| compound | space group | system | theory | remark | result | measured |
|---|---|---|---|---|---|---|
| Au<sub>2</sub>Cu<sub>3</sub>InSn<sub>6</sub> | Cm, No. 8 | neutral vacant copper site (next to 1 Au, 1 Cu and 6 Sn), supercell size: 36 atoms | r²SCAN | - | density of states within about 0.4 eV of the Fermi energy 0.347 states/eV per atom | - |
| CsNa<sub>2</sub>H<sub>2</sub>F | Immm, No. 71 | - | HISS+SOC | - | CBM effective mass 0.54 m0 | - |
| NiSO4 | Cmcm | neutral S interstitial, 48-atom cell | r²SCAN | not the ground state | maximum displacement of a host atom from its unrelaxed position 0.972 angstrom | - |
| ZnO | P3m1, No. 156 | neutral interstitial hydrogen atom, O-rich case, periodic cell with 30 atoms | HSE06 | doubtful: it includes the strain energy of another functional's geometry | ΔE<sub>f</sub> 1.8 eV | - |
| (1 1 0)-oriented HfTiCoIn surface | P4mm, No. 99 | d<sub>slab</sub> = 8.4 Å | vdW-DF2 | - | calculated bandgap 0.0 eV | - |
| Pb3O4 | Pbam | Zn substituting for Pb (site 2 of 2), 1 in 12 | r²SCAN+rVV10 | - | ΔE<sub>sub</sub> 0.3 eV | - |
| ordered GaP<sub>0.875</sub>As<sub>0.125</sub> | P1, No. 1 | - | PBEsol+D3(BJ) | - | calculated largest energy gap near the Fermi level 1.480 eV; calculated occupied-unoccupied gap 1.480 eV | - |
| (0 0 1)-oriented PdIn surface | P2<sub>1</sub>3, No. 198 | d<sub>slab</sub> = 5.2 Å | r²SCAN+D3(BJ)-ATM | - | calculated bandgap 0.0 eV | bulk PdIn (B2, Pm-3m): band gap 0 eV (a metal, no gap) |
| Pd<sub>4</sub>Au<sub>4</sub>Bi | I4/mmm, No. 139 | - | vdW-DF-C09 | - | density of states within about 0.2 eV of the Fermi energy 0.374 states/eV per atom | - |
| HfTiAsP | P-3m1 | Ge substituting for As, 1 in 8 | r²SCAN | - | density of states within about 0.4 eV of the Fermi energy 0.352 states/eV per atom | - |
| (1 1 0)-oriented Y<sub>5</sub>Zn surface | P4/mmm, No. 123 | d<sub>slab</sub> = 7.5 Å | GGA-PBEsol | - | surface formation energy 1.1 J m⁻² | - |
| Sc<sub>7</sub>P<sub>3</sub> | P6<sub>3</sub>mc, No. 186 | niobium incorporated on the scandium sublattice (site 1 of 3), on 1 of 28 sublattice sites | vdW-DF2 | - | density of states within about 0.4 eV of the Fermi energy 0.982 states/eV per atom | - |
| B<sub>5</sub>P<sub>2</sub>AsSb<sub>2</sub> | Imm2, No. 44 | - | PET-OMAD-S+D3(BJ) (machine-learned potential) | - | polycrystalline shear modulus in the Voigt-Reuss-Hill approximation 97.35 GPa; Young's modulus E in the Hill approximation 236.0 GPa; Poisson's ratio (Voigt–Reuss–Hill average) 0.212; H<sub>V</sub> (empirical estimate) 14.70 GPa; longitudinal sound velocity v<sub>l</sub> (polycrystalline) 7.164 km s⁻¹; shear sound speed (polycrystalline) 4.330 km s⁻¹ | - |
| Ag<sub>3</sub>AsO<sub>4</sub> | P-1, No. 2 | neutral vacant oxygen site (site 2 of 4), supercell size: 32 atoms | HSE06 | - | calculated largest energy gap near the Fermi level 1.943 eV; calculated occupied-unoccupied gap 1.943 eV | undoped Ag3AsO4 (P-43n): band gap 1.55 eV (powder, diffuse reflectance) |
| Sr<sub>2</sub>RuPt<sub>3</sub>Ge<sub>4</sub> | P-4m2, No. 115 | - | HSE06 | - | density of states within about 0.4 eV of the Fermi energy 0.322 states/eV per atom | - |
| (0 0 1)-oriented YCu<sub>4</sub>P<sub>2</sub> surface | P4<sub>2</sub>/mnm, No. 136 | d<sub>slab</sub> = 7.5 Å | HISS | - | density of states within about 0.2 eV of the Fermi energy 0.197 states/eV per atom | - |